Q: What does r2SCAN+D3(BJ) give for ZrSn2S4Se2 (P3m1, #156) (+1.5% strain applied along the [11-20] axis)?
A: The energy relative to the unstrained cell is 1.910 meV/atom and the uniaxial stress, positive in tension is 1.689 GPa.

Experiment gives As2Te3 (C2/m) a volume of 28.35 Å³/atom (300 K, diffraction).
Q: What does PET-OMat-S+D3(BJ) (machine-learned potential) give for As2Te3 (arsenic telluride) (Pnma, #62)?
A: The volume is 27.8 Å³/atom.

Q: What does PBEsol give for In3GaPSb3 (R3m, #160)?
A: The elastic Debye temperature is 221.2 K.

Task: estimate the WC result for Ti3NbAl2N2 (P3m1, #156) (remark: doubtful: it includes the strain energy of another functional's geometry).
Answer: formation energy -1.29 eV/atom